| Crystal | Symmetry | System | Method | Remark | Result | observed |
|---|---|---|---|---|---|---|
| nickel disilicide | Fm-3m | biaxial ε∥ = +0.75%, (001) plane | r2SCAN | - | volume per atom 13.1 Å³ per atom | unstrained NiSi2 (Fm-3m): volume 13.17 Å³/atom (diffraction) |
| In4Si3O12 | I-43d | - | MACE-MPA-0 (machine-learned potential) | - | G_VRH 33.68 GPa; Hill Young's modulus EH 87.55 GPa; elastic tensor component C11 125.8 GPa; elastic tensor component C12 46.30 GPa; elastic tensor component C44 30.16 GPa; ν_VRH 0.299 | - |
| YScSi2O7 | C2 | +1.5% biaxial strain in the (001) plane | LDA | doubtful | reciprocal of the direction-averaged inverse hole effective mass 2.201 m0 | - |
| hcp indium | - | - | SCAN | - | DOS within ~0.2 eV of EF 0.453 states/eV per atom; ⟨vF⟩ 14.01 10⁵ m/s | - |